Calculated properties

Co5Ir2 [C2/m] by r2SCAN meta-GGA → mean atomic volume 12.2 Å³/atom
α-As2BaZn2 by r2SCAN meta-GGA → mean atomic volume 23.2 Å³/atom; vs lab value: volume 23.19 Å³/atom (diffraction)
monoclinic Ag4K2S3 [C2/m, no. 12] by r2SCAN+rVV10 → mean atomic volume 22.3 Å³/atom; vs lab value: volume 22.82 Å³/atom (diffraction)
La2Bi2Ti3O12 [Aea2] by r2SCAN meta-GGA → mean atomic volume 12.9 Å³/atom
rhombohedral Cu3LuPt2 [R3m, no. 160] by r2SCAN+rVV10 → mean atomic volume 14.6 Å³/atom
SnSb2Te4 [R-3m], no spin by r2SCAN+rVV10 → mean atomic volume 32.5 Å³/atom; vs lab value: SnSb2Te4 (R-3m): volume 31.94 Å³/atom (diffraction)
monoclinic MoNb3Ta6 [P21/m, no. 11] by r2SCAN meta-GGA → mean atomic volume 17.8 Å³/atom
trigonal GeO88Sr7Ta32 [P312, no. 149] by r2SCAN meta-GGA → mean atomic volume 13.1 Å³/atom
rhombohedral N2Zr3 [R-3c, no. 167], no spin by r2SCAN meta-GGA → mean atomic volume 14.5 Å³/atom
tetragonal GaHf4Ni [P4/mcc, no. 124] by DFT (PBEsol) → mean atomic volume 18.3 Å³/atom
ScAl7V24O72 [P-1] by r2SCAN meta-GGA → mean atomic volume 14.7 Å³/atom
zinc-blende BrCu by HSE06 hybrid DFT → mean atomic volume 23.6 Å³/atom; vs lab value: volume 23.03 Å³/atom (diffraction)
monoclinic Mn6N5 [C2/m, no. 12] by r2SCAN meta-GGA → mean atomic volume 9.8 Å³/atom
orthorhombic Ge3Ni2Y3 [Cmcm, no. 63] by r2SCAN meta-GGA → mean atomic volume 19.0 Å³/atom
CuV(PO4)2 [P21/m] by r2SCAN+U+rVV10 → mean atomic volume 10.9 Å³/atom
LiV3O8 [P21/m] by HSE06 hybrid DFT → mean atomic volume 11.4 Å³/atom; vs lab value: volume 11.48 Å³/atom (diffraction)
triclinic F48MnPb7Rb24 [P-1, no. 2] by r2SCAN meta-GGA → mean atomic volume 20.3 Å³/atom
tetragonal Al16C8S7Se [I-4, no. 82] by r2SCANh → mean atomic volume 15.3 Å³/atom
hexagonal GaInO7Zn4 [P63/mmc, no. 194] by r2SCAN meta-GGA → mean atomic volume 11.8 Å³/atom
Cu10Hg3Zn2Ge5S20 [C2] by r2SCAN meta-GGA → mean atomic volume 19.3 Å³/atom
MoZnAl2 [I4/mmm] by r2SCAN meta-GGA → mean atomic volume 14.6 Å³/atom
rhombohedral InScTe3 [R3m, no. 160] by r2SCAN+rVV10 → mean atomic volume 33.6 Å³/atom
orthorhombic Mn2O4Si [Pnma, no. 62] by r2SCANh → mean atomic volume 11.5 Å³/atom; vs lab value: volume 11.62 Å³/atom (diffraction)
hexagonal Ag2Al3Ca [P6/mmm, no. 191] by r2SCAN meta-GGA → mean atomic volume 19.2 Å³/atom